| Formula | Space group | System | Functional | Remark | Result | experimental value |
|---|---|---|---|---|---|---|
| Nb1 Rh5 | Cmmm | (100) face, thickness t = 5.7 Å | HSE06 hybrid DFT | - | work function Φ 4.7 eV | - |
| MgLaIrSi2 | I-4m2 | (100) surface, 8.2 Å film | N12 | - | work function Φ 3.4 eV | - |
| BaPdTe | P-6m2 | neutral Ba vacancy (site 2 of 2), 36-atom cell, from the pure elements | DFT (PBEsol) | - | energy of formation 3.5 eV | - |
| Eu1 S2 | Immm | - | PET-OMat-S (machine-learned potential) | - | Debye temperature from elastic constants 227.8 K | - |
| Cr1 Mg1 S4 Sc1 | Imma | neutral scandium-on-magnesium antisite defect, calculated in a cell of 28 atoms | PBEsol+DMFT | - | maximum PM-phase persistent d-shell moment 3.441 Bohr magnetons; largest instantaneous d-shell magnetic moment 3.612 Bohr magnetons | - |
| Cu2 Si2 Yb1 | I4/mmm | (100) face, thickness t = 3.9 Å | HISS | - | computed band gap 0.0 eV | bulk Cu2 Si2 Yb1 (I4/mmm): band gap = 0 eV (a metal, no gap) |
| Hf3 N6 Ti2 Zr1 | P4/mmm | neutral nitrogen vacancy (next to 2 Hf and 4 Ti), 48 atoms per supercell, pure elements as reference | PET-OMat-S (machine-learned potential) | - | energy of formation 2.9 eV | - |
| Sc3 Sn1 | Pm3̄m | - | rev-vdW-DF2 | doubtful: it includes the strain energy of another functional's geometry | formation energy per atom -0.4 eV atom⁻¹ | - |
| ordered Ge₁.₅Si₅.₅C | P1 | phosphorus substitutional on carbon (next to 4 Si), 1 out of 4 | r2SCAN meta-GGA | - | substitution energy -1.4 eV | - |
| Ga5P2Sb3 | Imm2 | (100) surface, 4.1 Å film | HSE06 hybrid DFT | - | γ_surf 0.5 J m⁻² | - |
| C2 Ga1 Ge1 Mo4 | P6̄m2 | (112̄0) face, thickness t = 4.6 Å | DFT (PBEsol) | - | γ_surf 2.4 J m⁻² | - |
| Hf2 O6 Pb1 Sr1 | Amm2 | selenium substitutional on oxygen (site 4 of 4), 1 out of 18 | HSE06 hybrid DFT | doubtful | substitution energy 4.3 eV | - |
| Bi1 Ru2 Sc1 | Fm3̄m | - | mBEEF | - | computed band gap 0.0 eV | - |
| Ca1 Pd2 Sn1 | P6₃/mmc | germanium substitutional on tin, 1 out of 8 | r2SCAN meta-GGA | - | DOS within ~0.4 eV of EF 0.477 states/eV per atom | - |
| ZnGeO3 | Pnma | Co substituting for Ge, 1 in 8 | r2SCAN+rVV10 | doubtful: the run may have ended in a false, metastable or unconverged electronic or spin state | total magnetic moment per cell 5 Bohr magnetons; maximum site-projected spin moment 3.203 Bohr magnetons | - |
| Pd4Te | P-421c | - | HSE06 hybrid DFT | - | formation energy per atom -0.4 eV atom⁻¹ | - |
| Ca1 Cd2 Cs2 S4 | C2/m | (010) face, thickness t = 4.2 Å | HSE06 hybrid DFT | - | γ_surf 0.4 J m⁻² | - |
| Ge3As2P | C2/m | sheet, 2 layers | MACE-MPA-0+D3(BJ) (machine-learned potential) | - | cleavage energy Ecl 0.6 J m⁻² | - |
| ordered Mg₀.₂₅Cd₀.₅Zn₀.₂₅Se | P3m1 | bismuth substitutional on selenium (next to 3 Mg and 1 Zn), 1 out of 16 | DFT-LDA | doubtful: the moment doesn't fit the electron count, so bands are partly filled on this k-mesh | total magnetic moment per cell 0.775 Bohr magnetons; maximum site-projected spin moment 0.183 Bohr magnetons | - |
| Cl3 I1 Pd1 Rb2 | Amm2 | (110) face, thickness t = 6.2 Å | sX-LDA | - | computed min. direct gap 2.396 eV | - |
| InCdBr3 | Pnma | (001) surface, 15.1 Å film | DFT-LDA | doubtful: it includes the strain energy of another functional's geometry | γ_surf 0.1 J m⁻² | - |
| Nb4 O5 | P4₂/nmc | (001) face, thickness t = 7.2 Å | r2SCAN+SOC | doubtful: it includes the strain energy of another functional's geometry | γ_surf 2.1 J m⁻² | - |
| Mg3 Sc3 Y1 | P6₃/m | (0001) face, thickness t = 5.2 Å | HSE06 hybrid DFT | - | computed band gap 0.0 eV | - |
| Ag1 Al3 Ni2 | P3m1 | (112̄0) face, thickness t = 6.9 Å | r2SCAN meta-GGA | - | avg. NN distance rNN 2.416 Å; geometric slab thickness excluding atomic radii 5.723 Å; minimum interatomic distance 2.299 Å | - |